Calculated properties

Compound & Space group & System & Theory & Remark & Result & experimental value \\
\hline
Ti4W4C5 & R3m, No. 160 & B substitutional on C (site 2 of 3), on 1 of 10 sublattice sites & HSE06 & - & DOS near EF (about ±0.4 eV) 0.299 states/eV per atom & - \\
TiNb2Cu & P4mm & neutral H interstitial, 32-atom cell, from the pure elements & r2SCAN & - & ΔEf -0.46 eV & - \\
Chevrel-phase Mo3S4 & - & Cr substitutional on Mo, on 1 of 12 sublattice sites & r2SCAN & - & lattice parameter along the a axis 9.202 Å; cell length c 10.90 Å; average bond length at the dopant site (10 nearest neighbors) 2.582 Å; relative change in mean atomic volume -1.354 % & - \\
wolframite InTaO4 & P2/c, No. 13 & Zn substitutional on In, Zn doping level: 12.5% & r2SCAN & - & lattice parameter along the a axis 4.826 Å; cell length b 5.796 Å; cell length c 5.150 Å; average bond length at the dopant site (6 nearest neighbors) 2.114 Å; relative change in mean atomic volume -0.743 % & - \\
VMoSi & P-62m & (10-10) surface, 11.5 Å film & r2SCAN & - & mean distance to the closest neighbouring atom 2.459 Å; height difference between the highest and lowest nuclei in the film 9.812 Å; separation of the closest pair of atoms 2.349 Å & - \\
SrLa2AlO & P2/m, No. 10 & Cl substitutional on O, on 1 of 6 sublattice sites & HSE06 & - & DOS near EF (about ±0.4 eV) 0.414 states/eV per atom & - \\
Pt5Al & P4/mmm, No. 123 & neutral Pt vacancy (site 2 of 3), 54 atoms per supercell & mBEEF & - & DOS near EF (about ±0.4 eV) 0.950 states/eV per atom & - \\
La3Pt2CuIn3 & P-62m, No. 189 & (10-10) facet, 13.3 Å slab & HSE06 & - & DOS near EF (about ±0.2 eV) 0.561 states/eV per atom & - \\
NaLuRuH6 & F-43m, No. 216 & neutral interstitial He atom, 36 atoms per supercell & r²SCANh & - & theoretical widest band gap in the vicinity of the Fermi level 3.755 eV; theoretical gap between the highest occupied and lowest unoccupied levels 3.755 eV & - \\
L12 Ni3In & - & - & r²SCAN+rVV10 & - & DOS near EF (about ±0.4 eV) 0.724 states/eV per atom; spin polarization near the Fermi level -53.15 %; maximum atom-resolved spin moment 0.353 Bohr magnetons & - \\
Cu2Sb-type MnAlGe & - & Si substitutional on Al, on 1 of 8 sublattice sites & PBEsol+DMFT & - & largest local d moment surviving at long times in the paramagnet 2.163 Bohr magnetons; max. d-shell μ_inst 2.713 Bohr magnetons & - \\
LuScMn3FeC4 & C2, No. 5 & - & r2SCAN & - & mean atomic volume 10.7 A^3/atom & - \\
Y6VO12 & R-3, No. 148 & - & r2SCAN & - & DOS near EF (about ±0.4 eV) 0.385 states/eV per atom; spin polarization near the Fermi level -37.89 %; maximum atom-resolved spin moment 0.158 Bohr magnetons & - \\
Nb2Sn3Pb & Fdd2, No. 43 & - & HSE06 & - & E_f -0.11 eV atom⁻¹ & - \\
Al6C3N2 & R-3m & Fe substituting for Al (next to 3 C), 1 in 24 & optPBE-vdW & doubtful: the moment doesn't fit the electron count, so bands are partly filled on this k-mesh & total magnetic moment per cell 3.888 Bohr magnetons; maximum atom-resolved spin moment 2.819 Bohr magnetons & - \\
WC-type ZrTe & - & - & r2SCAN & - & lattice parameter along the a axis 3.806 Å; cell length c 3.868 Å & a = 3.76, c = 3.86 Å (diffraction) \\
Be2ZnTe3 & Cc, No. 9 & (010) facet, 12.2 Å slab & HSE06 & - & theoretical lowest direct band-gap energy E_dir 2.906 eV & - \\
FeCu8 & I4/mmm & (110) surface, 10.7 Å film & PBEsol & not the ground state & γ_surf 1.76 J m⁻² & - \\
NaCd2GaO4 & I-42m, No. 121 & neutral O self-interstitial, 40-atom supercell, elemental reference states & SevenNet-l3i5 (machine-learned potential) & - & ΔEf 1.42 eV & - \\
ordered InAs0.5Sb0.5 & P4/nmm, No. 129 & (100) facet, 5.7 Å slab & PBEsol & doubtful & DOS near EF (about ±0.2 eV) 0.463 states/eV per atom & - \\
CdAs2 & I4_122, No. 98 & W substitutional on Cd, on 1 of 8 sublattice sites & PBEsol & doubtful: the moment doesn't fit the electron count, so bands are partly filled on this k-mesh & total magnetic moment per cell 1.839 Bohr magnetons; maximum atom-resolved spin moment 0.922 Bohr magnetons & - \\
Ru2Co3 & C2/m, No. 12 & (100) facet, 7.2 Å slab & PBEsol & - & net magnetic moment μ 0.87 μB/atom & - \\
SrGa2Al6 & P4/mmm & neutral Ga vacancy, 36-atom cell, from the pure elements & PBEsol & doubtful & ΔEf 0.84 eV & - \\
BaPdZnAl & R3m, No. 160 & neutral Pd-on-Al antisite, 32-atom supercell, elemental reference states & r2SCAN & - & ΔEf 0.00 eV & - \\